{"compound": "CoZn2O3", "space_group": "Cmc2_1, No. 36", "system": "spin-polarized, FM", "method": "DFT (PBE)", "net magnetization [μB per atom]": 0.50}
{"compound": "Pt8GeSi3", "space_group": "P2/m", "method": "DFT (PBEsol)", "remark": "without LO-TO splitting", "highest phonon wavenumber at q = 0 (without LO–TO splitting) [1/cm]": 379}
{"compound": "alpha-LiGaO2", "space_group": "R-3m", "system": "+2.4% uniaxial strain along [11-20]", "method": "r2SCAN meta-GGA", "volume per atom [Å^3/atom]": 8.9, "lab value": "unstrained LiGaO2 (Pna21): volume = 10.75 Å³/atom (diffraction)"}
{"compound": "AlTaO4", "space_group": "Cmc2_1, No. 36", "method": "r2SCAN meta-GGA", "distance from aluminum to the furthest atom in its first coordination sphere [Å]": 1.925}